Calculations on NiAlGe (F$\bar{4}$3m, cubic) with LDA yield a volume of 14.0 Å³/atom.

With HSE12s, we obtain for Ta$_{2}$Nb$_{7}$ (C2/m, monoclinic) ((100)-plane biaxial strain: +2%) a DOS within ~0.2 eV of E$_{F}$ of 1.147 states/eV per atom and a mean in-plane normal stress in the tension-positive convention of 0.487 GPa.

Calculations on ZrPdNiAl (F$\bar{4}$3m, cubic) with GGA-PBEsol yield a minimum optical phonon frequency ω$_{min}$ at the Γ point (imaginary modes negative) of 75.16 cm⁻¹.

Calculations on GaAl2P2Sb (Imm2) with TASK yield an effective mass of electrons of 0.25 m₀.

Experimentally, HfSi (Pnma) has a volume of 16.97 Å³/atom (diffraction). Calculations on HfSi (Cmcm, orthorhombic) with r²SCAN yield a volume of 16.9 Å³/atom.

With GGA-PBEsol, we obtain for BaCuF4 (P4/mbm) a net spin moment of 0.17 Bohr magnetons per atom.

Calculations on Sc$_{3}$Se$_{2}$S (Immm, orthorhombic) (uniaxial strain ∥ [001]: +1%) with r²SCAN yield a minimum optical phonon frequency ω$_{min}$ at the Γ point (imaginary modes negative) of 97.30 cm⁻¹.

Calculations on K$_{2}$LiScI$_{2}$Br$_{4}$ (I4/m, tetragonal) ((110)-plane biaxial strain: +0.75%) with r²SCAN (remark: without LO-TO splitting) yield a highest-frequency Γ mode without LO–TO splitting of 260 cm⁻¹.

Calculations on LiLuS$_{2}$ (R$\bar{3}$m, rhombohedral) with r²SCAN yield a calculated band-gap energy of 2.38 eV.

With BEEF-vdW, we obtain for ScAl2N3 (I-4m2) an E$_{form}$ of -1.39 eV/atom.

With r²SCAN, we obtain for GdSnAl$_{3}$ (I4mm, tetragonal) (constrained to the GdGaAl$_{3}$ lattice) a net spin moment of 1.44 Bohr magnetons per atom.

With HSE06, we obtain for Be$_{2}$Mg$_{2}$SeTe$_{3}$ (P$\bar{4}$m2, tetragonal) a ρ of 4.215 g/cm^3, a mean nearest-neighbor separation of 2.529 Å, a unit-cell parameter a of 4.120 Å, a lattice parameter c of 12.26 Å and a mean bond length between the Se site and its 4 nearest neighbours of 2.366 Å.

Calculations on Ca$_{2}$Au$_{2}$AsP (P3m1, trigonal) with optB88-vdW (remark: without LO-TO splitting) yield a highest-frequency Γ mode without LO–TO splitting of 230 cm⁻¹.

Calculations on CsGeO$_{6}$I (P312, trigonal) with GGA-PBEsol yield a K$_{0}$ of 57 GPa.

With GGA-PBEsol, we obtain for RhCu2In (P4/mmm) a DOS within ~0.2 eV of E$_{F}$ of 0.250 states/eV per atom, an average electron speed at the Fermi level of 6.562 10⁵ m/s, a Voigt–Reuss–Hill shear modulus of 71.00 GPa, a Young's modulus (Voigt–Reuss–Hill average) of 186.3 GPa, a c$_{11}$ of 235.8 GPa and a c$_{12}$ of 152.7 GPa.

Calculations on ScSi2TaO8 (I-4) with HSE06+BSE yield a ground-state direct-exciton binding energy of 0.906 eV, an excitation energy of the lowest-lying bright excitonic state of 4.353 eV and a n at 589 nm including e–h interaction of 2.188.

Calculations on Zr5Co (P4/mmm) with HSE06 yield a minimum optical phonon frequency ω$_{min}$ at the Γ point (imaginary modes negative) of 65.49 cm⁻¹.

Calculations on InAl$_{3}$P$_{2}$Sb$_{2}$ (Cm, monoclinic) (+2% biaxial strain in (001), no Poisson relaxation) with HSE06 yield a calculated min. direct gap of 1.630 eV, an energy difference ΔE with respect to the unstrained lattice of 9.633 meV/atom and a mean in-plane normal stress in the tension-positive convention of 2.873 GPa.

Calculations on KCuH2 (C2/m) (+1% uniaxial strain along [001]) with GGA-PBEsol yield a low-frequency dielectric constant of 9.8.

With r²SCAN, we obtain for Mg2HfTiO6 (R3) (-1.5% uniaxial strain along [0001]) a low-frequency dielectric constant of 20.6.

Calculations on Ta$_{3}$P$_{5}$ (Cmcm, orthorhombic) with GGA-PBEsol yield an E$_{form}$ of -0.36 eV/atom.

With r²SCAN, we obtain for Zr$_{8}$TaW (P$\bar{1}$, triclinic) a K$_{0}$ of 98 GPa.

Calculations on SbBr$_{3}$ (P$\bar{1}$, triclinic) (at 4 gigapascals) with PBEsol+D3(BJ) yield a minimum optical phonon frequency ω$_{min}$ at the Γ point (imaginary modes negative) of 17.43 cm⁻¹.

Calculations on MgYPdAg (F$\bar{4}$3m, cubic) with LDA yield a DOS within ~0.2 eV of E$_{F}$ of 0.597 states/eV per atom, an average electron speed at the Fermi level of 6.257 10⁵ m/s, a Voigt–Reuss–Hill shear modulus of 20.74 GPa, a Young's modulus (Voigt–Reuss–Hill average) of 58.03 GPa, a c$_{11}$ of 124.4 GPa and a c$_{12}$ of 81.75 GPa.

Calculations on BaSnTe2 (R-3m) with WC (remark: doubtful) yield a hole effective mass m$_{h}$* harmonically averaged over directions of 0.361 m₀.

With GGA-PBEsol, we obtain for HfInS (P4/nmm, tetragonal) an E$_{form}$ of -0.77 eV/atom.

With MS0, we obtain for CuInSiS$_{4}$ (I$\bar{4}$, tetragonal) an effective mass of electrons of 0.29 m₀.

With HSE12s, we obtain for LaRuZnB$_{2}$ (I$\bar{4}$m2, tetragonal) a K$_{0}$ of 111 GPa.

Calculations on In$_{2}$GaP$_{3}$ (Cmc2$_{1}$, orthorhombic) with PET-MAD-S 1.6 (machine-learned potential) yield a Debye temperature (elastic) of 325.6 K.

With HSE12, we obtain for BaSrGa4 (P6/mmm) a calculated band-gap energy of 0.00 eV.

With MACE-MPA-0 (machine-learned potential), we obtain for HfTi$_{2}$Rh$_{2}$NiAl$_{3}$ (Amm2, orthorhombic) (remark: without LO-TO splitting) a highest-frequency Γ mode without LO–TO splitting of 318 cm⁻¹.

With LDA, we obtain for InHOSe (P2$_{1}$/m, monoclinic) (remark: doubtful: it includes the strain energy of another functional's geometry) an E$_{form}$ of -1.09 eV/atom.